Within r²SCAN, MgAlAsSe (R3m) is found to have a net magnetic moment μ of 0.00 Bohr magnetons per atom. CdAlSbTe (R3m) was studied in DD-RSH-CAM with spin-orbit coupling, where its computed DD-RSH-CAM minimum direct gap minus fundamental gap equals 0.00 eV. Within r2SCANh, Ba2Bi2O2Te3 (No. 12) is found to have a computed smallest valence-to-conduction band separation at the same k-point of 1.92 eV, a bandgap calculated with spin–orbit coupling (SOC) of 1.20 eV, a D_calc of 6.66 g/cm3 and a decomposition energy ΔEd (compound minus competing phases) of -60 meV per atom. Cs4O (I41/amd) was studied in rev-vdW-DF2, where its D_calc equals 2.36 g/cm3, its decomposition energy ΔEd (compound minus competing phases) equals 37 meV per atom and its DOS(EF) equals 0.60 per eV per atom. Within Meep, on r2SCAN, La2C (R-3m) is found to have a dense-line contrast of the mask of 94.6 % and a mask's best-focus shift between two pitches of 9.7 nm. Within HSE06, MgCd2ZnO4 (No. 74) is found to have a computed energy gap of 1.92 eV. ilmenite sodium metaniobate was studied in HSE06, where its computed energy gap equals 5.59 eV. As measured, NaNbO3 (perovskite, Pbcm) has a band gap of 3.3 eV. Within r2SCAN+rVV10, YIn2Se4 (No. 166) is found to have a K0 of 32 GPa. Within r²SCAN, AgZnInTe3 (No. 21) is found to have a volume of 32.1 Å^3/atom. CaCu3Mn2Ru2O12 (No. 201) was studied in r²SCAN (remark: the magnetic order is undecided), where its maximum atomic magnetic moment μ_max equals 2.75 μB, its magnetization equals 0.30 T, its magnitude of the spin polarization at the Fermi level equals 100 % and its min(E_non-FM) − EFM equals -21 meV per magnetic atom. Sc7Si2Te2 (No. 44) was studied in r²SCAN, where its K0 equals 77 GPa. Within QSGW with the vertex, chalcopyrite CuAlS2 (I-42d) is found to have a QP energy gap at the vertex-corrected QSGW level of 3.46 eV and a lowest direct QP bandgap (QSGW incl. vertex correction) of 3.46 eV. Experimentally, it has a band gap of 3.49 eV (chalcopyrite). Within the Bethe-Salpeter equation for an X-ray absorption spectrum (on r2SCAN's bands), BaSrTi2O6 (I4mm) (remark: at one of O's 2 sites) is found to have a X-ray absorption cross section at the first maximum of the oxygen K edge from the Bethe–Salpeter equation of 1.73 Mb. Within AMSET without the carriers' screening of phonons (r2SCAN's bands fitted to HSE06's, with spin-orbit coupling), K2ZrSe3 (No. 36) is found to have a μn at 600 K from AMSET of 2 cm2/V·s, a peak n-type thermoelectric power factor S²σ at 600 K from AMSET of 3.3 μW/(cm K²), an AMSET-predicted Seebeck coefficient α at 600 K for 10¹⁹ cm⁻³ electron doping of -457 uV/K, a maximum n-type thermoelectric figure of merit at 600 K for an assumed κL of 0.18, a μe (AMSET, 600 K, second-best axis) of 1 cm2/V·s and an electron POP scattering rate at 600 K (undoped crystal) of 712.1 per ps. LaLu(PO4)2 (No. 119) was studied in r²SCAN, where its maximum directional lattice thermal conductivity at 300 K from the Boltzmann transport equation with r2SCAN equals 5.83 W/m-K. Na2HgF6 (No. 58) was studied in r²SCAN, where its volume equals 14.7 Å^3/atom. Within r²SCAN, Lu2ZrO5 (C2/c) is found to have a D_calc of 7.90 g/cm3, a decomposition energy ΔEd (compound minus competing phases) of 66 meV per atom and a cohesive energy of 7.33 eV atom⁻¹. Ti3P-type Nb3Si (No. 86) was studied in r²SCAN, where its D_calc equals 7.49 g/cm3, its decomposition energy ΔEd (compound minus competing phases) equals 11 meV per atom, its cohesive energy equals 6.47 eV atom⁻¹ and its DOS(EF) equals 0.60 per eV per atom. In experiments on Nb3Si (P42/n), the density is 7.53 g/cm³ (Ti3P type). Within HSE06, pyrochlore Nd2Pt2O7 is found to have an E_form of -1.97 eV atom⁻¹. CaTiGe2O6 (No. 2) (spin polarisation off) was studied in r²SCAN, where its E_form equals -2.52 eV atom⁻¹. LiBi4Nb3O14 (No. 15) was studied in DD-r2SCANH with spin-orbit coupling, where its computed energy gap equals 4.13 eV. As measured, LiBi4Nb3O14 (C2/c) has a band gap of 3.0 eV. Ra2Ge (No. 62) was studied in HSE06, where its E_form equals -0.39 eV atom⁻¹. Within r²SCAN, the RbAu3In4(102) surface (No. 123) is found to have a surface energy of 0.47 J/m2. KNbS2 (P63/mmc) was studied in r2SCAN+rVV10, where its volume equals 19.9 Å^3/atom. Experiment gives it a volume of 19.65 Å³/atom (diffraction).